## CaSc$_{2}$ZrO$_{6}$ [#146], at p = 5 GPa
r²SCAN results
static k value: 16.2

## NaLi$_{2}$BrI$_{2}$ [#139], at p = 4 GPa
r2SCAN+D3(BJ) results
static k value: 8.4

## wurtzite zinc monoselenide [#186], +1% uniaxial deformation along [11$\bar{2}$0], cell otherwise fixed
PBEsol+U results
static k value: 9.9
measured: unstrained ZnSe (F-43m): static permittivity 9.12 (300 K)

## Sn2O3 [P21/c], -2.25% biaxial strain in the (001) plane, other dimensions held
GGA-PBEsol results
static k value: 22.0